Relaxed structures from a DFT study of interstitial Pt in La2O3 (Ia-3)

They can include metastable forms and reference structures, such as a clean host or a free molecule. Learned potentials proposed many of the starting structures, and made any amorphous part.

A periodic cell (La32O48Pt, charge +2), relaxed in HSE06:
81
Lattice="0 0 -11.3787 0 11.3787 0 11.3787 0 0" pbc="T T T"
O 9.933 10.084 -10.449
O 4.127 1.473 -10.233
O 7.287 4.276 -10.209
O 1.564 7.15 -10.237
O 10.224 1.667 -9.959
O 1.168 4.097 -9.918
O 4.523 9.76 -9.926
O 1.548 10.289 -9.86
O 7.162 1.184 -9.815
O 4.255 4.573 -9.802
O 7.146 7.528 -9.709
O 9.78 7.19 -9.533
La 5.686 2.847 -8.889
La 0.198 8.609 -8.906
La 8.913 0.113 -8.693
La 3.207 0.018 -8.554
La 2.496 5.663 -8.532
Pt 8.541 8.53 -8.543
La 8.168 5.57 -8.393
La 0.017 2.835 -8.197
La 5.506 8.452 -8.18
O 7.303 9.871 -7.554
O 9.936 9.533 -7.378
O 1.448 1.109 -7.285
O 9.92 4.498 -7.272
O 4.535 1.585 -7.168
O 4.155 6.772 -7.226
O 1.18 7.301 -7.16
O 6.858 4.015 -7.128
O 9.794 1.406 -6.878
O 1.576 4.208 -6.853
O 4.139 9.91 -6.849
O 7.149 6.977 -6.637
La 5.671 0.029 -5.685
La 11.377 0.003 -5.673
La 2.828 2.489 -5.707
La 8.543 3.132 -5.655
La -0.001 5.696 -5.697
La 2.835 8.175 -5.654
La 5.618 5.593 -5.642
La 8.454 8.724 -5.559
O 1.552 9.903 -4.569
O 7.26 1.439 -4.545
O 9.802 7.119 -4.481
O 4.024 4.146 -4.434
O 1.109 1.528 -4.291
O 6.809 9.812 -4.266
O 4.251 1.093 -4.185
O 10.225 4.108 -4.237
O 4.508 7.233 -4.193
O 9.902 10.174 -4.157
O 7.141 4.455 -4.053
O 1.464 6.845 -4.108
La 5.675 2.812 -3.158
La 0.019 8.528 -3.182
La 8.22 0.024 -2.871
La 2.529 11.362 -2.888
La 3.174 5.699 -2.821
La 8.862 5.658 -2.838
La 0.028 2.87 -2.549
La 5.685 8.533 -2.526
O 9.941 1.226 -1.655
O 7.18 6.887 -1.551
O 4.239 10.216 -1.6
O 6.857 1.574 -1.471
O 1.452 4.589 -1.522
O 1.196 9.828 -1.515
O 4.594 4.154 -1.416
O 10.273 7.248 -1.442
O 1.679 1.535 -1.274
O 9.822 4.243 -1.163
O 7.28 9.942 -1.227
O 4.151 7.157 -1.139
La 0.085 0.089 -0.065
La 8.54 2.55 -0.053
La 8.628 8.337 -0.15
La 2.868 8.885 -0.054
La 2.875 3.192 -0.001
La 0.032 5.653 -0.023
La 5.705 5.681 -0.035
La 5.704 11.364 -0.011

A periodic cell (La32O48Pt, charge +1, net moment 1 μB), relaxed in HSE06:
81
Lattice="0 0 -11.3787 0 11.3787 0 11.3787 0 0" pbc="T T T"
La 2.821 3.163 -11.373
O 4.182 1.483 -10.261
O 7.251 4.236 -10.228
O 1.554 7.157 -10.21
O 9.757 9.9 -10.216
O 10.145 1.646 -9.972
O 1.139 4.135 -9.925
O 6.834 7.26 -9.916
O 4.557 9.781 -9.929
O 1.35 10.116 -9.879
O 7.134 1.159 -9.803
O 4.21 4.53 -9.804
O 9.88 6.8 -9.806
La 5.719 2.892 -8.892
La 11.276 8.399 -8.816
Pt 0.834 0.001 -8.534
La 3.596 -0.001 -8.536
La 8.843 0 -8.535
La 2.508 5.689 -8.534
La 8.161 5.69 -8.535
La 11.276 2.981 -8.253
La 5.72 8.487 -8.177
O 9.88 4.579 -7.264
O 4.21 6.848 -7.265
O 7.133 10.221 -7.267
O 1.346 1.266 -7.19
O 6.834 4.118 -7.155
O 4.556 1.596 -7.142
O 1.138 7.245 -7.144
O 10.145 9.734 -7.097
O 9.754 1.48 -6.855
O 1.554 4.223 -6.859
O 7.251 7.144 -6.843
O 4.183 9.896 -6.809
La 2.839 2.541 -5.654
La 8.506 3.188 -5.683
La 5.662 5.685 -5.683
La 11.372 5.682 -5.659
La 2.821 8.219 -5.697
La 8.506 8.835 -5.669
La 5.726 11.373 -5.631
La 11.265 11.366 -5.555
O 7.271 1.47 -4.513
O 4.07 4.222 -4.53
O 9.786 7.141 -4.515
O 1.541 9.93 -4.524
O 1.152 1.593 -4.222
O 10.194 4.102 -4.228
O 4.503 7.272 -4.231
O 6.835 9.797 -4.21
O 4.213 1.177 -4.1
O 7.121 4.532 -4.102
O 1.457 6.853 -4.105
O 9.887 10.193 -4.053
La 5.67 2.856 -3.168
La 11.37 8.503 -3.164
La 2.504 0 -2.846
La 8.175 0 -2.845
La 3.157 5.69 -2.844
La 8.841 5.69 -2.846
La 11.369 2.876 -2.525
La 5.67 8.521 -2.525
O 9.887 1.185 -1.64
O 1.457 4.527 -1.588
O 7.121 6.848 -1.586
O 4.214 10.202 -1.59
O 6.834 1.582 -1.481
O 4.503 4.106 -1.461
O 10.193 7.276 -1.461
O 1.151 9.787 -1.469
O 1.543 1.45 -1.167
O 9.786 4.239 -1.175
O 4.072 7.158 -1.161
O 7.271 9.909 -1.178
La 5.727 0.007 -0.059
La 11.265 0.015 -0.136
La 8.506 2.543 -0.022
La 5.659 5.693 -0.008
La 11.375 5.697 -0.033
La 8.506 8.194 -0.007
La 2.837 8.837 -0.038

A periodic cell (La32O48Pt), relaxed in HSE06:
81
Lattice="0 0 -11.3787 0 11.3787 0 11.3787 0 0" pbc="T T T"
La 2.82 3.154 -11.364
O 4.198 1.49 -10.274
O 7.253 4.239 -10.227
O 1.563 7.124 -10.226
O 9.707 9.896 -10.244
O 10.125 1.65 -9.961
O 1.308 10.039 -9.966
O 1.142 4.119 -9.917
O 6.832 7.255 -9.915
O 4.567 9.769 -9.934
O 7.134 1.157 -9.804
O 4.212 4.53 -9.799
O 9.879 6.808 -9.812
La 5.724 2.888 -8.894
La 11.296 8.457 -8.843
Pt 0.947 0.001 -8.534
La 8.87 0.001 -8.534
La 2.497 5.69 -8.534
La 8.176 5.69 -8.535
La 3.6 11.377 -8.536
La 11.296 2.922 -8.228
La 5.725 8.493 -8.176
O 9.879 4.572 -7.256
O 4.213 6.85 -7.27
O 7.134 10.223 -7.266
O 6.832 4.125 -7.154
O 1.141 7.262 -7.154
O 1.306 1.341 -7.102
O 4.565 1.608 -7.138
O 10.124 9.73 -7.11
O 9.706 1.484 -6.826
O 1.563 4.255 -6.844
O 7.253 7.141 -6.843
O 4.199 9.889 -6.794
La 2.809 2.534 -5.658
La 8.507 3.193 -5.679
La 5.655 5.687 -5.683
La 11.371 5.694 -5.676
La 2.817 8.224 -5.706
La 8.509 8.845 -5.672
La 5.729 0.003 -5.635
La 11.292 0.003 -5.624
O 7.266 1.477 -4.501
O 4.074 4.23 -4.524
O 9.779 7.141 -4.519
O 1.55 9.928 -4.537
O 1.149 1.587 -4.185
O 10.201 4.108 -4.224
O 4.501 7.275 -4.234
O 6.832 9.802 -4.211
O 4.213 1.175 -4.1
O 7.117 4.539 -4.097
O 1.454 6.857 -4.108
O 9.885 10.2 -4.071
La 5.664 2.854 -3.168
La 11.365 8.522 -3.179
La 2.49 0.001 -2.845
La 8.19 0 -2.845
La 3.151 5.689 -2.845
La 8.848 5.689 -2.845
La 11.366 2.857 -2.514
La 5.665 8.523 -2.525
O 9.886 1.179 -1.62
O 1.453 4.523 -1.582
O 7.117 6.841 -1.592
O 4.214 10.202 -1.591
O 6.831 1.578 -1.481
O 4.502 4.106 -1.458
O 10.2 7.271 -1.468
O 1.149 9.79 -1.506
O 1.55 1.451 -1.153
O 9.78 4.237 -1.172
O 4.074 7.15 -1.169
O 7.265 9.902 -1.19
La 5.729 -0.001 -0.056
La 11.292 11.375 -0.067
La 8.507 2.534 -0.018
La 5.655 5.693 -0.008
La 11.369 5.688 -0.015
La 8.508 8.187 -0.011
La 2.809 8.845 -0.034

A periodic cell (La32O48Pt, charge -1, net moment 1 μB), relaxed in HSE06:
81
Lattice="0 0 -11.3787 0 11.3787 0 11.3787 0 0" pbc="T T T"
La 2.796 3.128 -11.334
O 4.24 1.505 -10.309
O 7.244 4.25 -10.228
O 1.573 7.127 -10.229
O 9.707 9.913 -10.233
O 10.035 1.688 -9.958
O 1.302 10.026 -9.983
O 1.125 4.151 -9.919
O 6.834 7.257 -9.916
O 4.574 9.764 -9.937
O 7.112 1.151 -9.802
O 4.206 4.531 -9.795
O 9.876 6.811 -9.813
La 5.723 2.89 -8.9
La 11.315 8.501 -8.809
Pt 1.023 0 -8.535
La 3.624 0 -8.535
La 8.848 -0.001 -8.536
La 2.487 5.689 -8.534
La 8.186 5.691 -8.534
La 11.317 2.877 -8.26
La 5.725 8.491 -8.172
O 9.876 4.566 -7.259
O 4.207 6.85 -7.275
O 7.112 10.23 -7.265
O 6.835 4.12 -7.155
O 1.125 7.229 -7.151
O 1.303 1.353 -7.087
O 4.575 1.614 -7.134
O 10.036 9.693 -7.111
O 9.705 1.466 -6.838
O 1.572 4.253 -6.84
O 7.242 7.13 -6.841
O 4.24 9.873 -6.761
La 2.804 2.528 -5.66
La 8.519 3.185 -5.69
La 5.645 5.682 -5.684
La 11.368 5.682 -5.683
La 2.796 8.253 -5.734
La 8.495 8.831 -5.659
La 11.326 11.331 -5.683
La 5.731 0.002 -5.625
O 7.279 1.478 -4.498
O 4.071 4.232 -4.518
O 9.777 7.131 -4.513
O 1.555 9.913 -4.502
O 1.159 1.585 -4.192
O 10.196 4.102 -4.226
O 4.507 7.277 -4.238
O 6.829 9.81 -4.197
O 4.219 1.18 -4.094
O 7.116 4.54 -4.1
O 1.451 6.852 -4.108
O 9.887 10.177 -4.074
La 5.664 2.856 -3.168
La 11.369 8.526 -3.166
La 2.485 0 -2.846
La 8.216 0.001 -2.845
La 3.149 5.69 -2.844
La 8.847 5.689 -2.846
La 11.368 2.853 -2.523
La 5.664 8.523 -2.525
O 9.887 1.202 -1.618
O 1.452 4.526 -1.585
O 7.116 6.84 -1.59
O 4.22 10.2 -1.595
O 6.827 1.57 -1.495
O 4.507 4.101 -1.455
O 10.193 7.276 -1.464
O 1.158 9.794 -1.499
O 1.557 1.467 -1.189
O 9.777 4.249 -1.176
O 4.073 7.149 -1.172
O 7.278 9.901 -1.195
La 5.734 11.377 -0.064
La 11.325 0.049 -0.008
La 8.493 2.546 -0.033
La 5.644 5.694 -0.008
La 11.371 5.698 -0.011
La 8.519 8.197 0
La 2.802 8.851 -0.033

A periodic cell (La32O48Pt, charge -2), relaxed in HSE06:
81
Lattice="0 0 -11.3787 0 11.3787 0 11.3787 0 0" pbc="T T T"
La 5.733 11.355 -11.357
La 5.756 5.676 -11.346
La 2.83 8.87 -11.307
O 1.543 7.066 -10.378
O 7.306 4.198 -10.254
O 9.735 9.931 -10.269
O 4.164 1.457 -10.222
O 9.831 6.685 -10.04
O 1.579 10.463 -9.975
O 10.243 1.61 -9.944
O 1.242 4.057 -9.948
O 6.876 7.273 -9.888
O 4.605 9.803 -9.89
O 7.176 1.183 -9.806
O 4.269 4.518 -9.804
La 5.765 2.856 -8.871
La 11.038 8.44 -8.896
La 2.621 5.655 -8.606
La 8.891 0.048 -8.535
La 3.233 11.333 -8.503
La 8.369 5.768 -8.405
La 0.079 2.815 -8.219
La 5.687 8.47 -8.149
Pt 2.108 8.435 -7.835
O 1.568 1.191 -7.269
O 9.967 4.334 -7.299
O 7.237 10.174 -7.327
O 4.342 6.648 -7.212
O 10.04 7.158 -7.229
O 10.233 9.972 -7.248
O 4.597 1.613 -7.15
O 6.954 4.042 -7.132
O 1.63 4.327 -6.912
O 9.897 1.434 -6.83
O 7.184 7.135 -6.78
O 4.341 9.941 -6.697
La 11.263 5.782 -5.795
La 8.722 8.718 -5.85
La 0.132 11.288 -5.774
La 5.848 0 -5.707
La 2.907 2.524 -5.693
La 8.632 3.121 -5.69
La 5.747 5.602 -5.676
La 3.127 8.327 -5.376
O 7.388 1.434 -4.491
O 4.141 4.171 -4.472
O 9.829 7.142 -4.381
O 1.702 9.934 -4.419
O 1.233 1.576 -4.263
O 10.289 4.164 -4.295
O 1.551 6.895 -4.17
O 6.878 9.781 -4.208
O 10.021 10.176 -4.168
O 4.296 1.15 -4.113
O 7.226 4.438 -4.07
O 4.706 7.141 -4.102
La 5.756 2.795 -3.157
La 0.056 8.516 -3.163
La 8.9 5.664 -2.85
La 8.279 11.306 -2.884
La 2.58 0.023 -2.812
La 3.235 5.644 -2.812
La 0.042 2.824 -2.583
La 5.752 8.53 -2.475
O 9.956 1.162 -1.656
O 1.515 4.468 -1.641
O 7.186 6.823 -1.568
O 4.261 10.21 -1.563
O 6.894 1.536 -1.464
O 10.261 7.26 -1.485
O 1.19 9.785 -1.456
O 4.583 4.075 -1.447
O 1.605 1.48 -1.196
O 9.831 4.167 -1.244
O 7.309 9.894 -1.177
O 4.143 7.134 -1.127
La 0.035 5.64 -0.058
La 0.029 -0.001 -0.025
La 8.565 2.514 -0.029
La 2.891 3.127 -0.013
La 8.53 8.146 -0.049

A periodic cell (La32O48Pt, charge -3, net moment 1 μB), relaxed in HSE06 with forces of up to 0.16 eV/Å left:
81
Lattice="0 0 -11.3787 0 11.3787 0 11.3787 0 0" pbc="T T T"
La 5.755 5.689 -11.357
La 2.835 8.881 -11.288
La 5.741 11.36 -11.336
O 1.529 7.063 -10.389
O 7.308 4.208 -10.254
O 9.732 9.927 -10.275
O 4.173 1.47 -10.207
O 1.237 4.05 -9.956
O 9.833 6.693 -10.047
O 1.572 10.496 -9.993
O 10.243 1.609 -9.949
O 6.883 7.276 -9.9
O 4.621 9.806 -9.879
O 7.186 1.203 -9.788
O 4.266 4.513 -9.815
La 5.761 2.856 -8.852
La 11.064 8.444 -8.896
La 2.62 5.655 -8.615
La 8.877 0.04 -8.527
La 3.229 11.327 -8.5
La 8.376 5.773 -8.41
La 0.074 2.813 -8.223
La 5.685 8.467 -8.158
Pt 2.129 8.395 -7.795
O 1.561 1.201 -7.274
O 9.966 4.333 -7.296
O 4.372 6.611 -7.262
O 10.238 9.974 -7.257
O 7.237 10.16 -7.308
O 10.054 7.156 -7.237
O 4.588 1.612 -7.128
O 6.964 4.044 -7.135
O 1.628 4.325 -6.915
O 9.885 1.437 -6.841
O 7.195 7.13 -6.781
O 4.324 9.943 -6.799
La 11.276 5.788 -5.803
La 8.717 8.728 -5.842
La 0.126 11.292 -5.771
La 2.907 2.532 -5.69
La 8.617 3.103 -5.694
La 5.742 5.603 -5.68
La 5.766 11.293 -5.616
La 3.137 8.366 -5.314
O 7.366 1.418 -4.486
O 4.138 4.178 -4.477
O 9.836 7.136 -4.386
O 1.611 9.925 -4.449
O 1.229 1.573 -4.274
O 10.294 4.155 -4.304
O 6.987 9.74 -4.205
O 10.018 10.191 -4.164
O 4.282 1.216 -4.085
O 7.235 4.432 -4.083
O 1.558 6.894 -4.128
O 4.724 7.088 -4.098
La 5.759 2.805 -3.155
La 0.047 8.52 -3.164
La 8.891 5.668 -2.857
La 2.627 11.341 -2.852
La 8.289 11.305 -2.885
La 3.243 5.649 -2.811
La 0.059 2.814 -2.592
La 5.695 8.59 -2.511
O 9.963 1.172 -1.661
O 1.516 4.46 -1.64
O 7.176 6.813 -1.581
O 6.902 1.553 -1.454
O 10.245 7.255 -1.491
O 1.196 9.767 -1.463
O 4.59 4.079 -1.442
O 4.253 10.26 -1.449
O 1.619 1.47 -1.206
O 9.827 4.17 -1.248
O 7.304 9.909 -1.179
O 4.134 7.152 -1.12
La 0.03 5.641 -0.066
La 8.517 8.15 -0.068
La 0.035 0.001 -0.044
La 8.568 2.523 -0.024
La 2.894 3.114 -0.021

A periodic cell (La32O48Pt, charge -4), relaxed in HSE06:
81
Lattice="0 0 -11.3787 0 11.3787 0 11.3787 0 0" pbc="T T T"
La 2.901 3.118 -11.367
La 5.753 5.663 -11.321
La 2.848 8.855 -11.245
O 1.476 7.069 -10.478
O 9.742 9.917 -10.283
O 4.18 1.473 -10.222
O 7.329 4.19 -10.248
O 9.826 6.709 -10.033
O 1.595 10.551 -10.009
O 7.202 1.164 -9.913
O 10.239 1.622 -9.931
O 1.245 4.051 -9.949
O 6.865 7.262 -9.889
O 4.719 9.892 -9.919
O 4.286 4.514 -9.79
La 11.042 8.46 -8.857
La 5.839 2.792 -8.808
La 2.641 5.655 -8.609
La 8.831 0.104 -8.467
La 3.237 11.309 -8.496
La 8.347 5.788 -8.399
La 0.089 2.804 -8.204
La 5.621 8.455 -8.167
Pt 2.232 8.39 -7.988
O 1.577 1.178 -7.256
O 9.944 4.324 -7.323
O 7.242 10.089 -7.348
O 10.009 7.157 -7.229
O 10.209 9.988 -7.242
O 4.528 1.639 -7.143
O 6.923 4.159 -7.136
O 4.309 6.592 -7.124
O 1.605 4.316 -6.889
O 10.002 1.444 -6.79
O 7.16 7.146 -6.767
O 4.361 9.97 -6.671
La 8.696 8.718 -5.855
La 5.912 0.051 -5.78
La 8.562 3.061 -5.769
La 11.238 5.768 -5.805
La 0.148 11.27 -5.774
La 2.905 2.528 -5.686
La 5.742 5.625 -5.645
La 3.087 8.318 -5.423
O 7.395 1.439 -4.42
O 4.123 4.183 -4.441
O 9.817 7.128 -4.38
O 1.716 9.915 -4.405
O 1.241 1.56 -4.25
O 10.282 4.137 -4.302
O 6.921 9.775 -4.215
O 10.04 10.169 -4.156
O 4.298 1.17 -4.098
O 7.216 4.428 -4.068
O 1.542 6.878 -4.129
O 4.672 7.171 -4.083
La 5.756 2.795 -3.152
La 0.058 8.502 -3.15
La 8.892 5.643 -2.865
La 8.29 11.303 -2.892
La 2.587 0.007 -2.808
La 3.226 5.663 -2.792
La 0.042 2.823 -2.599
La 5.748 8.54 -2.485
O 9.97 1.164 -1.662
O 1.508 4.463 -1.642
O 7.177 6.817 -1.575
O 4.262 10.204 -1.584
O 6.913 1.561 -1.484
O 10.232 7.25 -1.493
O 1.173 9.781 -1.453
O 4.579 4.071 -1.427
O 9.821 4.162 -1.265
O 1.619 1.48 -1.202
O 7.317 9.891 -1.197
O 4.156 7.136 -1.104
La 0.011 5.632 -0.052
La 5.733 0 -0.004
La 8.57 2.507 -0.035
La 8.527 8.152 -0.039
La 0.015 11.369 -0.021

A periodic cell (La32O48Pt, charge +5, net moment 1 μB), relaxed in HSE06:
81
Lattice="0 0 -11.3787 0 11.3787 0 11.3787 0 0" pbc="T T T"
O 7.255 4.259 -10.292
O 4.125 1.471 -10.231
O 1.572 7.136 -10.182
O 10.181 1.534 -9.921
O 1.184 4.08 -9.921
O 9.347 9.74 -9.881
O 4.453 9.774 -9.947
O 7.128 1.239 -9.77
O 4.238 4.559 -9.846
O 7.226 7.725 -9.784
O 1.424 10.274 -9.83
O 9.78 7.179 -9.466
La 5.639 2.873 -8.88
La 0.279 8.522 -8.805
La 3.166 0.051 -8.561
La 8.314 5.409 -8.572
La 8.774 0.268 -8.509
La 2.542 5.626 -8.521
Pt 8.543 8.528 -8.541
La 5.429 8.534 -8.276
La 0.07 2.803 -8.203
O 7.306 9.876 -7.616
O 9.959 4.438 -7.311
O 4.284 6.781 -7.251
O 9.861 9.33 -7.297
O 1.47 1.119 -7.235
O 4.524 1.598 -7.161
O 6.906 4.142 -7.162
O 7.74 7.316 -7.2
O 1.255 7.282 -7.135
O 1.583 4.206 -6.851
O 4.137 9.919 -6.899
O 9.832 1.419 -6.789
La 2.846 2.513 -5.699
La 0.007 5.688 -5.702
La 0.067 0.053 -5.599
La 5.611 0.056 -5.645
La 8.558 3.162 -5.648
La 5.639 5.588 -5.635
La 2.882 8.186 -5.642
La 8.503 8.791 -5.395
O 7.242 1.461 -4.572
O 4.142 4.224 -4.554
O 9.781 7.113 -4.455
O 1.61 9.908 -4.525
O 1.151 1.546 -4.234
O 10.235 4.106 -4.227
O 4.574 7.229 -4.233
O 6.78 9.832 -4.25
O 4.238 1.135 -4.141
O 7.162 4.508 -4.099
O 1.487 6.836 -4.131
O 9.925 10.173 -4.139
La 5.701 2.828 -3.176
La 0.065 8.508 -3.18
La 8.199 0.06 -2.87
La 3.176 5.69 -2.86
La 8.888 5.616 -2.833
La 2.532 11.366 -2.842
La 0.007 2.849 -2.527
La 5.643 8.548 -2.524
O 9.925 1.169 -1.603
O 1.47 4.542 -1.561
O 7.161 6.883 -1.564
O 4.222 10.22 -1.572
O 6.852 1.571 -1.477
O 4.557 4.131 -1.469
O 10.307 7.224 -1.454
O 1.134 9.826 -1.471
O 4.098 7.148 -1.178
O 7.306 9.943 -1.248
O 1.566 1.454 -1.149
O 9.845 4.216 -1.131
La 8.585 8.265 -0.307
La 0.07 0.088 -0.068
La 8.527 2.516 -0.055
La 0.097 5.622 -0.058
La 5.641 5.624 -0.103
La 2.826 8.87 -0.061
La 2.864 3.164 -0.003
La 5.702 11.368 -0.001

A periodic cell (La32O48Pt, charge +5, net moment 1 μB), relaxed in DD-RSH-CAM:
81
Lattice="0 0 -11.3787 0 11.3787 0 11.3787 0 0" pbc="T T T"
La 5.697 11.362 -11.373
O 7.254 4.258 -10.291
O 4.13 1.462 -10.219
O 1.573 7.121 -10.163
O 10.167 1.514 -9.889
O 1.191 4.073 -9.925
O 4.434 9.775 -9.945
O 9.282 9.804 -9.924
O 7.136 1.238 -9.765
O 4.237 4.539 -9.843
O 7.15 7.638 -9.784
O 1.394 10.242 -9.808
O 9.751 7.268 -9.505
La 5.648 2.868 -8.875
La 0.29 8.486 -8.752
La 8.299 5.454 -8.577
Pt 8.488 8.588 -8.601
La 3.168 0.041 -8.55
La 2.552 5.615 -8.519
La 8.769 0.339 -8.411
La 5.428 8.518 -8.282
La 0.075 2.828 -8.192
O 7.266 9.9 -7.671
O 9.86 9.505 -7.402
O 9.966 4.468 -7.307
O 7.751 7.354 -7.254
O 1.479 1.139 -7.231
O 4.531 1.586 -7.155
O 6.913 4.16 -7.163
O 4.272 6.777 -7.235
O 1.255 7.269 -7.116
O 1.596 4.204 -6.855
O 4.124 9.917 -6.89
O 9.848 1.465 -6.755
La 2.86 2.513 -5.697
La 0.024 5.67 -5.682
La 5.604 0.035 -5.632
La 0.089 0.066 -5.59
La 8.552 3.184 -5.642
La 5.627 5.579 -5.631
La 2.888 8.184 -5.628
La 8.556 8.82 -5.476
O 7.248 1.45 -4.567
O 4.155 4.219 -4.544
O 9.793 7.126 -4.484
O 1.616 9.911 -4.512
O 6.816 9.808 -4.262
O 1.174 1.545 -4.228
O 10.234 4.108 -4.221
O 4.564 7.224 -4.225
O 9.946 10.182 -4.154
O 4.251 1.131 -4.139
O 7.163 4.495 -4.101
O 1.487 6.845 -4.113
La 5.713 2.815 -3.166
La 0.06 8.516 -3.177
La 8.207 0.034 -2.865
La 8.9 5.61 -2.86
La 3.177 5.682 -2.853
La 2.545 11.362 -2.837
La 0.006 2.838 -2.528
La 5.643 8.539 -2.536
O 9.934 1.164 -1.59
O 1.469 4.526 -1.561
O 7.141 6.844 -1.594
O 4.234 10.204 -1.573
O 6.867 1.549 -1.472
O 4.553 4.121 -1.462
O 10.29 7.204 -1.467
O 1.143 9.835 -1.462
O 4.093 7.143 -1.182
O 7.327 9.912 -1.214
O 1.57 1.451 -1.148
O 9.854 4.211 -1.141
La 8.517 8.145 -0.317
La 0.095 0.109 -0.063
La 0.117 5.615 -0.075
La 5.63 5.61 -0.098
La 2.822 8.862 -0.052
La 8.53 2.507 -0.045
La 2.872 3.151 -0.001

A periodic cell (La32O48Pt, charge +4), relaxed in DD-RSH-CAM:
81
Lattice="0 0 -11.3787 0 11.3787 0 11.3787 0 0" pbc="T T T"
La 2.865 3.167 -11.376
O 7.25 4.251 -10.285
O 4.126 1.469 -10.224
O 1.564 7.138 -10.192
O 10.195 1.551 -9.93
O 1.185 4.086 -9.923
O 4.467 9.776 -9.947
O 9.445 9.758 -9.893
O 7.137 1.226 -9.789
O 4.236 4.549 -9.841
O 7.192 7.625 -9.771
O 1.442 10.272 -9.835
O 9.774 7.176 -9.443
La 5.655 2.862 -8.886
La 0.233 8.541 -8.81
La 3.18 0.036 -8.554
La 8.273 5.46 -8.554
La 8.814 0.217 -8.528
La 2.529 5.641 -8.528
Pt 8.543 8.528 -8.54
La 5.475 8.514 -8.271
La 0.055 2.816 -8.194
O 7.313 9.88 -7.638
O 9.95 4.451 -7.294
O 9.895 9.431 -7.31
O 1.472 1.127 -7.241
O 4.524 1.591 -7.158
O 6.892 4.128 -7.15
O 4.266 6.783 -7.246
O 7.641 7.297 -7.189
O 1.241 7.28 -7.134
O 1.583 4.21 -6.857
O 4.143 9.918 -6.89
O 9.837 1.427 -6.797
La 2.841 2.509 -5.707
La 8.558 3.166 -5.653
La 0.006 5.685 -5.698
La 2.877 8.183 -5.652
La 0.058 0.05 -5.609
La 5.612 0.04 -5.641
La 5.644 5.596 -5.649
La 8.53 8.797 -5.473
O 7.242 1.457 -4.563
O 4.15 4.223 -4.555
O 9.792 7.122 -4.464
O 1.607 9.91 -4.521
O 6.8 9.822 -4.263
O 1.15 1.543 -4.235
O 10.228 4.109 -4.22
O 4.565 7.227 -4.233
O 4.239 1.137 -4.148
O 7.161 4.508 -4.098
O 1.485 6.844 -4.123
O 9.934 10.178 -4.141
La 5.709 2.827 -3.179
La 0.053 8.514 -3.177
La 8.198 0.038 -2.874
La 3.183 5.693 -2.862
La 8.889 5.639 -2.83
La 2.526 11.363 -2.842
La -0.001 2.849 -2.521
La 5.656 8.541 -2.525
O 9.925 1.168 -1.604
O 1.469 4.542 -1.556
O 7.153 6.877 -1.562
O 4.223 10.212 -1.581
O 6.859 1.568 -1.481
O 4.558 4.135 -1.467
O 1.144 9.829 -1.469
O 10.287 7.234 -1.439
O 4.101 7.145 -1.182
O 7.296 9.934 -1.239
O 1.559 1.453 -1.148
O 9.843 4.221 -1.141
La 8.556 8.258 -0.23
La 0.064 0.082 -0.053
La 0.097 5.635 -0.062
La 5.651 5.628 -0.094
La 2.833 8.872 -0.05
La 8.531 2.512 -0.049
La 5.701 11.37 -0.005

A periodic cell (La32O48Pt, charge +3, net moment 1 μB), relaxed in DD-RSH-CAM:
81
Lattice="0 0 -11.3787 0 11.3787 0 11.3787 0 0" pbc="T T T"
O 7.259 4.261 -10.251
O 4.128 1.47 -10.229
O 1.566 7.141 -10.213
O 9.755 9.948 -10.169
O 10.206 1.611 -9.941
O 1.179 4.097 -9.925
O 4.491 9.775 -9.944
O 7.151 1.206 -9.801
O 4.241 4.553 -9.829
O 1.492 10.274 -9.847
O 7.171 7.583 -9.742
O 9.77 7.183 -9.483
La 5.667 2.852 -8.887
La 0.213 8.567 -8.855
La 3.189 0.031 -8.557
La 8.867 0.166 -8.596
La 8.215 5.516 -8.491
La 2.515 5.652 -8.529
Pt 8.541 8.531 -8.543
La 0.036 2.831 -8.199
La 5.49 8.494 -8.231
O 7.312 9.879 -7.603
O 1.462 1.129 -7.258
O 9.931 4.477 -7.285
O 9.911 9.478 -7.344
O 4.525 1.586 -7.161
O 4.212 6.787 -7.24
O 6.876 4.071 -7.145
O 1.212 7.285 -7.142
O 1.575 4.212 -6.858
O 7.327 7.112 -6.917
O 4.138 9.919 -6.874
O 9.823 1.421 -6.836
La 2.844 2.513 -5.708
La 8.551 3.154 -5.659
La 5.679 5.641 -5.675
La 0.001 5.688 -5.698
La 2.856 8.181 -5.657
La 0.039 0.04 -5.632
La 5.622 0.038 -5.65
La 8.499 8.781 -5.522
O 7.245 1.454 -4.555
O 4.124 4.211 -4.529
O 9.793 7.128 -4.478
O 1.58 9.913 -4.534
O 1.137 1.541 -4.254
O 6.808 9.818 -4.265
O 4.237 1.128 -4.157
O 10.226 4.106 -4.224
O 4.549 7.238 -4.226
O 9.918 10.181 -4.152
O 7.163 4.502 -4.093
O 1.477 6.848 -4.12
La 5.697 2.838 -3.19
La 0.035 8.522 -3.185
La 8.198 0.032 -2.872
La 3.19 5.692 -2.867
La 8.883 5.651 -2.836
La 2.513 11.368 -2.842
La 0.007 2.844 -2.517
La 5.668 8.538 -2.522
O 9.919 1.181 -1.615
O 7.164 6.88 -1.555
O 4.227 10.214 -1.588
O 6.855 1.576 -1.483
O 4.566 4.141 -1.454
O 1.466 4.555 -1.55
O 1.154 9.823 -1.482
O 10.274 7.243 -1.443
O 1.58 1.471 -1.178
O 9.836 4.229 -1.153
O 4.123 7.147 -1.175
O 7.289 9.932 -1.23
La 8.583 8.279 -0.185
La 0.08 5.644 -0.057
La 5.665 5.642 -0.075
La 2.848 8.879 -0.052
La 0.024 0.041 -0.033
La 8.531 2.528 -0.049
La 2.859 3.169 0
La 5.703 11.373 -0.009
